Computed values

Compound & Space group & Functional & Bulk modulus B [GPa] & measured \\
\hline
pyrite-type MgSe2 & - & r2SCAN & 55 & - \\
HfCoSn & P-62m & r2SCAN & 149 & - \\
triclinic Nd2Mn3Sb4S12 & P-1 & r2SCAN & 42 & - \\
CaLaGe3 & Cmcm & r2SCAN & 61 & - \\
cubic Ca2NH & Fd-3m & r2SCAN & 59 & - \\
orthorhombic Ni3As2 (nickel arsenide) & Ibam & r2SCAN & 146 & - \\
tetragonal intermetallic Nb5Mo & P4/mmm & r²SCAN+rVV10 & 192 & - \\
rhombohedral La3InS6 (lanthanum indium sulfide) & R-3 & r²SCAN+rVV10 & 61 & - \\
trigonal Y2ZrN3 (yttrium zirconium nitride) & P-3m1 & PBEsol & 204 & - \\
orthorhombic Na2PdO2 (sodium palladium oxide) & Immm & r2SCAN & 76 & - \\
SrLa4Zn5 & P4/mmm & r²SCAN+rVV10 & 46 & - \\
monoclinic NiS3O9 & Cc & r²SCAN+U & 30 & - \\
monoclinic MgNi2W3O12 (magnesium nickel tungsten oxide) & P2/c & r²SCAN+U & 166 & - \\
orthorhombic intermetallic Pr2Rh2Cu & Cmce & PBEsol & 109 & - \\
tetragonal intermetallic Hf3Ru2 & P4/mmm & r2SCAN & 171 & - \\
rhombohedral Y6WO12 (yttrium tungsten oxide) & R-3 & r²SCAN+rVV10 & 160 & - \\
Mg3CdTe4 & P-43m & r²SCAN+rVV10 & 40 & - \\
CsLaZnTe3 & Cmcm & r²SCAN+rVV10 & 20 & - \\
Sc2Ge2O7 & P21/c & r2SCAN & 142 & - \\
orthorhombic ordered Mg0.75Cd0.25S & Pmn21 & r2SCAN & 60 & - \\
tetragonal Li2ZnSiSe4 & I-4 & r²SCAN+rVV10 & 42 & - \\
alpha-AgGaO2 & - & r2SCAN & 160 & bulk modulus = 172 GPa (delafossite, powder, high-pressure X-ray diffraction) \\
tetragonal GdV2O4 (gadolinium vanadium oxide) & I41/amd & r2SCAN & 178 & - \\
triclinic Na3CoO3 (sodium cobalt oxide) & P-1 & r2SCAN & 56 & - \\
Ca2InOsO6 & P21/c & r2SCAN & 166 & - \\
tetragonal BeAl2S4 (beryllium aluminum sulfide) & I-4 & r2SCAN & 60 & - \\
Hf15SiO32 & P1 & r2SCAN & 196 & - \\
SmTh3N4 & Pm-3m & r2SCAN & 181 & - \\
tetragonal Y5AgTe4 (yttrium silver telluride) & I4/m & r²SCAN+rVV10 & 64 & - \\
InZr2S4 & P2/m & r2SCAN & 36 & - \\
orthorhombic Ag2SiO3 & P212121 & r2SCAN & 98 & - \\
cubic ordered Ga0.875Al0.125As & F-43m & r²SCAN+rVV10 & 75 & - \\